PbSn11N16 (P-4m2)
functional: hybrid DFT (HSE06)
formation energy from the elements: 0.29 eV/atom

GaAlSnSb<sub>2</sub> (Pnma, No. 62)
functional: HSE06+D3
formation energy from the elements: -0.12 eV/atom

NiSi<sub>4</sub> (P-3m1, No. 164)
functional: DFT (r2SCAN)
formation energy from the elements: -0.09 eV/atom

YGa<sub>2</sub> (P6/mmm, No. 191)
functional: DFT (r2SCAN)
formation energy from the elements: -0.77 eV/atom
measured: formation enthalpy -204.3 kJ/mol (powder, high-temperature direct synthesis calorimetry)

SnClF (P21/m)
functional: rev-vdW-DF2
formation energy from the elements: -1.77 eV/atom

CsWO<sub>3</sub>F (Cm, No. 8)
functional: PBE0
formation energy from the elements: -2.42 eV/atom

TaSbO4 (C2/c)
functional: hybrid DFT (HSE06)
formation energy from the elements: -2.15 eV/atom

Li<sub>8</sub>Pt<sub>4</sub>GaSb<sub>3</sub> (P-43m, No. 215)
functional: DFT (r2SCAN)
formation energy from the elements: -0.72 eV/atom

Pt<sub>4</sub>BeZn<sub>2</sub> (P4/mmm, No. 123)
functional: DFT (r2SCAN)
formation energy from the elements: -0.54 eV/atom

SrNi2Si2 (I4/mmm)
functional: DFT (PBE)
formation energy from the elements: -0.56 eV/atom

La<sub>2</sub>Y<sub>2</sub>Sn<sub>3</sub>Si (Amm2, No. 38)
functional: DFT (r2SCAN)
formation energy from the elements: -0.81 eV/atom

LiCu<sub>4</sub>Al (F-43m, No. 216)
functional: DFT (r2SCAN)
formation energy from the elements: -0.08 eV/atom

Th<sub>4</sub>Os<sub>3</sub> (I-43d, No. 220)
functional: DFT (r2SCAN)
formation energy from the elements: -0.30 eV/atom

La2BrF7 (Cm)
functional: r2SCAN+rVV10
formation energy from the elements: -3.64 eV/atom

GeH<sub>3</sub>AsO<sub>6</sub> (P6<sub>3</sub>, No. 173)
functional: r2SCAN+rVV10
formation energy from the elements: -1.34 eV/atom

SrCd<sub>2</sub>Ge<sub>2</sub> (I4/mmm, No. 139)
functional: r2SCAN+rVV10
formation energy from the elements: -0.37 eV/atom